First-principles data

Formula, Space group, System, Theory, Remark, Result, observed
MgZnO2, C2/m, "Ga substituting for Mg (site 2 of 2), 1 in 6", DFT-LDA, -, computed max. energy gap near E_F 1.452 eV; computed ε(lowest unoccupied) − ε(highest occupied) 0.000 eV, "MgZnO2 (alloy, P63mc): band gap 4.5 eV (film)"
TiSnO4(110), I41md, t_film = 9.5 Å, DFT (PBE), -, mean NN distance 1.918 angstrom; slab thickness between the outermost nuclei 9.175 angstrom; shortest interatomic distance 1.816 angstrom, -
BeTe, F-43m, "(110) surface, 13.9 Å film", HSE06@PBE, -, computed E_g 2.17 eV, bulk BeTe (F-43m): band gap 2.8 eV
ordered Mg0.2Zn0.8S, -, "(11-20) film, slab thickness of about 8 Å, indexed in the ordered cell, S atoms nearest the surface replaced with O", DFT (PBE), -, mean NN distance 2.044 angstrom; thickness d from the bottommost to the topmost atom 4.721 angstrom; nearest-neighbour separation between a substitutional atom and the host film 1.924 angstrom, -
YSc2In2N5, R3m, "Zr substituting for Y, 1 in 4", DFT (PBE), -, substitutional energy 0.02 eV, -
ordered Mg0.5Hg0.5S0.75Se0.25(11-20), R3m, t_film = 6.3 Å, DFT (PBE), -, surface energy γ 0.35 J m⁻², -
MoCo2B4, Immm, "(001) surface, 18.5 Å film", DFT-LDA, -, E_vac − E_F 5.39 eV, -
TaSe2, C2/m, "sheet, 1 layer thick", PBE+D3(BJ), -, mean NN distance 2.566 angstrom; thickness d from the bottommost to the topmost atom 3.460 angstrom; unit cell dimension a 3.448 angstrom; b-axis lattice constant 18.02 angstrom, -
Cr2Ti4CN, P-3m1, "neutral C vacancy, supercell size: 32 atoms", DFT (r2SCAN), -, D(E) averaged from about 0.4 eV below to about 0.4 eV above E_F 0.668 states/eV per atom; spin polarization P close to the Fermi level 13.48 %; cell spin magnetic moment 17.34 μB; largest local magnetic moment (spin contribution) 2.901 μB, -
fcc Co(111), -, t_film = 12.0 Å, DFT (PBEsol), -, mean NN distance 2.405 angstrom; slab thickness between the outermost nuclei 9.909 angstrom; shortest interatomic distance 2.395 angstrom, -
beta-Si3N4(0001), P63/m, t_film = 4.4 Å, DFT (PBE), -, computed E_g 1.21 eV, bulk Si3N4 (amorphous): band gap 5.0 eV (298 K)
CdCaGeP2(11-20), P63mc, t_film = 4.0 Å, MACE-MPA-0+D3(BJ) (machine-learned potential), -, surface energy γ 0.77 J m⁻², -
2H-SnS2, P-3m1, "sheet, 5-layer", PBE+D3(BJ), -, mean NN distance 2.586 angstrom; thickness d from the bottommost to the topmost atom 26.22 angstrom; mean layer spacing 5.813 angstrom, -
AlZr2, I4/mcm, "neutral Al vacancy, (001) biaxial strain ε = -0.8%, 24-atom cell, Zr-rich limit", DFT (PBE), doubtful: it includes the strain energy of another functional's geometry, ΔE_f 1.07 eV, -
ordered GeS0.25Se0.75, Pmc21, -, DFT-LDA, -, E_f -0.25 eV per atom, -
CaGeSi, R3m, -, MACE-MPA-0 (machine-learned potential), -, G_H 40.80 GPa; isotropic Young's modulus in the Voigt–Reuss–Hill (VRH) scheme 101.2 GPa; single-crystal elastic constant C11 114.8 GPa; single-crystal elastic constant C12 39.87 GPa; single-crystal elastic constant C13 32.74 GPa; single-crystal elastic constant C33 146.4 GPa, -